trigonal Mg3La3AuIn2 (P31m); r2SCAN+SOC; D(E) averaged from about 0.4 eV below to about 0.4 eV above EF: 0.791 states/eV per atom
GaScO3 (R3c); HSE06 hybrid DFT; E_f: -2.83 eV/atom
monoclinic ordered Ba0.2Ca0.8Te (C2/m), point defect V(Te)^{0} (next to 6 Ca), supercell size: 30 atoms; DFT (PBEsol) (remark: doubtful: the moment doesn't fit the electron count, so bands are partly filled on this k-mesh); computed widest band gap in the vicinity of the Fermi level: 1.087 eV; computed electronic gap between occupied and empty levels: 0.000 eV
orthorhombic Hf2Zr2Al3 (Cmmm), point defect C(i)^{0}, 28-atom simulation cell, with respect to the elemental phases; PET-MAD-S 1.6 (machine-learned potential); defect formation energy: 0.97 eV
2H-VS2, 2D slab, 2 ML; rev-vdW-DF2; average nearest-neighbor distance: 2.351 Å; separation of the outermost nuclei along the surface normal: 8.942 Å; average spacing between neighboring layers: 5.962 Å
ErFe2B2 (I4/mmm); DFT (PBEsol); volume per atom: 11.7 Å³ per atom; vs measured: volume 11.60 Å³/atom (diffraction)
ThCr2Si2-type BaRu2As2 (I4/mmm), (101) facet, 11.8 Å thick layer; WC; vacuum work function: 4.21 eV
tetragonal NpOSe (P4/nmm), (100) facet, 5.7 Å thick layer; DFT (PBEsol) (remark: doubtful); D(E) averaged from about 0.2 eV below to about 0.2 eV above EF: 2.235 states/eV per atom; spin polarization P close to the Fermi level: 100 %
ordered Hg0.5Zn0.5S, slab cut parallel to the (110) plane, thickness ≈ 8 Å, indices referred to the ordered cell, Se substituted for the outermost S; N12-SX; computed direct band gap: 2.424 eV
orthorhombic Pd13Cu3 (Amm2), point defect Pt(Pd) (site 3 of 7), 1 out of 26; HSE06 hybrid DFT; D(E) averaged from about 0.4 eV below to about 0.4 eV above EF: 0.888 states/eV per atom
monoclinic ordered Mg0.375Cd0.25Zn0.375O (Pm), point defect Li(Zn) (site 3 of 3), 1 out of 6; DFT (PBEsol); ΔE_sub: 1.06 eV
Ti5Sn3 (P63/mcm), Be substituting for Sn, 1 in 12; r2SCAN meta-GGA; cell parameter a: 7.984 Å; lattice parameter c: 5.413 Å; ⟨dNN⟩ (dopant site, 11-fold coordination): 2.767 Å; per-atom volume change ΔV/V0: -1.792 %
tetragonal Cu4TlS3 (P4/mmm), point defect V(S)^{0} (8-fold site), supercell size: 32 atoms; HSE06 hybrid DFT; D(E) averaged from about 0.4 eV below to about 0.4 eV above EF: 0.401 states/eV per atom
tetragonal Na2AgAsS4 (I-4), (100) facet, 10.5 Å thick layer; DFT-LDA; CBM depth below vacuum: 4.31 eV
monoclinic RbAlS2 (C2), point defect Zn(Al) (site 1 of 2), dopant: Zn, 25%; WC; M_tot per cell: 1 Bohr magnetons; highest spin moment of any atom: 0.176 Bohr magnetons
orthorhombic La3Cu (Pnma); r2SCAN meta-GGA; cell parameter a: 7.149 Å; unit-cell edge length b: 10.48 Å; lattice parameter c: 6.724 Å
Y4N2Te3 (C2/m), (010) surface, 6.1 Å film; PET-MAD-S 1.6 (machine-learned potential); surface energy γ: 0.94 J/m^2
orthorhombic GeSeTe (Pmm2), 2D slab, 3 ML; r2SCAN+D3(BJ); energy of cleavage: 0.37 J/m^2
Y6Al2C, slab cut parallel to the (111) plane, thickness ≈ 11 Å, indices referred to the ordered cell, Ga substituted for the outermost Al; DFT (PBEsol); vacuum work function: 3.57 eV
ScZrCo2 (Fm-3m); r2SCAN meta-GGA; spin polarization P close to the Fermi level: 46.07 %
cubic ZrCoCu4 (F-43m), point defect Zr(Co)^{0}, 24-atom simulation cell, with respect to the elemental phases; r2SCAN meta-GGA; defect formation energy: 0.53 eV
orthorhombic LaIrZn (Pnma), (010) facet, 8.3 Å thick layer; HSE03; D(E) averaged from about 0.2 eV below to about 0.2 eV above EF: 0.342 states/eV per atom
monoclinic MoWS3 (Pm); DFT (PBEsol); volume per atom: 16.0 Å³ per atom
Cu2SiTe3 (Cc), (010) surface, 18.7 Å film; HSE06 hybrid DFT (remark: doubtful: it includes the strain energy of another functional's geometry); surface energy γ: 0.47 J/m^2